DFT results

[DFT-HSE06] rhombohedral CaPtH6 (R-3m, No. 166): calculated Eg (direct) = 4.45 eV, calculated electronic band gap Eg with SOC included = 2.94 eV, calculated direct band gap with SOC = 4.35 eV
[DFT-HSE06] orthorhombic ZrGeTeSe3 (Cmc2_1, No. 36): calculated Eg (direct) = 0.97 eV, calculated electronic band gap Eg with SOC included = 0.90 eV, calculated direct band gap with SOC = 0.92 eV
[DFT-HSE06] monoclinic K2Mg2Nb4O13 (C2/m, No. 12): calculated Eg (direct) = 4.71 eV, calculated electronic band gap Eg with SOC included = 4.48 eV
[DFT-r2SCAN] orthorhombic Pb2GaSbS5 (Cmc2_1, No. 36): calculated Eg (direct) = 1.59 eV, calculated electronic band gap Eg with SOC included = 1.14 eV
[DFT-HSE06] trigonal RbTlPuF6 (P-31c, No. 163): calculated Eg (direct) = 3.90 eV
[DFT-HSE06] GdTa3O9 (P21/m): calculated Eg (direct) = 5.06 eV, calculated electronic band gap Eg with SOC included = 4.84 eV
[DFT-HSE06] Ag2CuBrCl3 (R-3m): calculated Eg (direct) = 0.38 eV
[DFT-HSE06] monoclinic Cu2C5NH4SCl (Pc, No. 7): calculated Eg (direct) = 3.02 eV, calculated electronic band gap Eg with SOC included = 2.58 eV
[DFT-HSE06] trigonal GeAs4Te7 (P-3m1, No. 164): calculated Eg (direct) = 0.62 eV, calculated electronic band gap Eg with SOC included = 0.28 eV, calculated direct band gap with SOC = 0.40 eV
[DFT-HSE06] triclinic C14H24AuKN2O6S2 (P-1, No. 2): calculated Eg (direct) = 4.81 eV, calculated electronic band gap Eg with SOC included = 4.74 eV, calculated direct band gap with SOC = 4.77 eV
[DFT-HSE06] triclinic Mg2ScWO6 (P1, No. 1): calculated Eg (direct) = 1.77 eV
[DFT-HSE06] orthorhombic KMoF6 (Immm, No. 71): calculated Eg (direct) = 2.20 eV
[DFT-HSE06] tetragonal Sr2ZnRuO6 (I4/m, No. 87): calculated Eg (direct) = 0.48 eV
[DFT-HSE06] CsTlHg2F8 (P2/m): calculated Eg (direct) = 4.24 eV, calculated electronic band gap Eg with SOC included = 3.50 eV, calculated direct band gap with SOC = 4.14 eV
[DFT-HSE06] monoclinic Ba2PmMoO6 (C2/m, No. 12) (remark: 4f levels left out): calculated Eg (direct) = 1.30 eV
[DFT-HSE06] Li3In2(PO4)3 (R-3): calculated Eg (direct) = 5.96 eV, calculated electronic band gap Eg with SOC included = 5.92 eV
[DFT-HSE06] monoclinic BiMgS2Br (C2/m, No. 12): calculated Eg (direct) = 3.13 eV, calculated electronic band gap Eg with SOC included = 2.52 eV, calculated direct band gap with SOC = 2.58 eV
[DFT-r2SCAN] Ba2CeTiO6 (C2/m): calculated Eg (direct) = 2.47 eV
[DFT-HSE06] monoclinic C13H15Cl4NO4 (P2_1, No. 4): calculated Eg (direct) = 4.65 eV, calculated electronic band gap Eg with SOC included = 4.61 eV
[DFT-HSE06] orthorhombic Si (Imma, No. 74): calculated Eg (direct) = 1.52 eV, calculated electronic band gap Eg with SOC included = 1.44 eV [expt.: Si (Fd-3m): smallest direct gap 3.4 eV (298 K, at Γ); Si (diamond structure, Fd-3m): band gap 1.12 eV]
[DFT-HSE06] black phosphorus (P): calculated Eg (direct) = 0.40 eV, calculated electronic band gap Eg with SOC included = 0.40 eV, calculated direct band gap with SOC = 0.40 eV [expt.: band gap 0.3 eV (orthorhombic layered black phosphorus, electrical measurements)]
[DFT-HSE06] lanarkite-type Pb2O(SeO4): calculated Eg (direct) = 4.02 eV, calculated electronic band gap Eg with SOC included = 3.61 eV, calculated direct band gap with SOC = 3.93 eV
[DFT-HSE06] monoclinic K2TlLaF8 (P2/m, No. 10): calculated Eg (direct) = 5.05 eV, calculated electronic band gap Eg with SOC included = 5.03 eV, calculated direct band gap with SOC = 5.03 eV
[DFT-HSE06] monoclinic CuC4N2H4Cl2 (C2/m, No. 12): calculated Eg (direct) = 3.25 eV
[DFT-HSE06] orthorhombic C5H4O2 (Pna2_1, No. 33): calculated Eg (direct) = 4.12 eV, calculated electronic band gap Eg with SOC included = 4.01 eV
[r2SCAN+rVV10] monoclinic C10H10F2N2O4 (P2_1, No. 4): calculated Eg (direct) = 4.01 eV
[DFT-HSE06] rhombohedral Ra2NiPoO6 (R-3m, No. 166): calculated Eg (direct) = 1.91 eV, calculated electronic band gap Eg with SOC included = 1.94 eV
[r2SCAN+rVV10] GeSeF (C2/m): calculated Eg (direct) = 2.28 eV
[DFT-HSE06] monoclinic Rb2RhO4 (C2/m, No. 12): calculated Eg (direct) = 1.64 eV
[DFT-HSE06] trigonal RbTb(SeO4)2 (P-3, No. 147) (remark: 4f levels left out): calculated Eg (direct) = 6.15 eV
[DFT-HSE06] monoclinic K2CeCdO4 (P2/m, No. 10): calculated Eg (direct) = 3.87 eV, calculated electronic band gap Eg with SOC included = 3.75 eV
[DFT-HSE06] triclinic K2ScHBr6 (P-1, No. 2): calculated Eg (direct) = 4.52 eV, calculated electronic band gap Eg with SOC included = 4.45 eV